HSE run on ZrTi2O6 (space group C2) finished: calculated smallest direct gap = 5.557 eV
PBE0@PBE run on cubic HfO2 (space group Fm-3m) finished: calculated smallest direct gap = 6.277 eV [expt.: HfO2 (monoclinic, P21/c): smallest direct gap = 5.61 eV (powder, 300 K, diffuse reflectance)]
HSE06@PBE run on vacancy-ordered double perovskite cesium hexachlorotellurate(IV), +2% biaxial strain parallel to (001) finished: calculated smallest direct gap = 3.671 eV
HSE06+D3(BJ) run on zinc blende gallium mononitride (space group F-43m, No. 216) finished: calculated smallest direct gap = 3.048 eV [expt.: band gap = 3.3 eV (zincblende, 0 K)]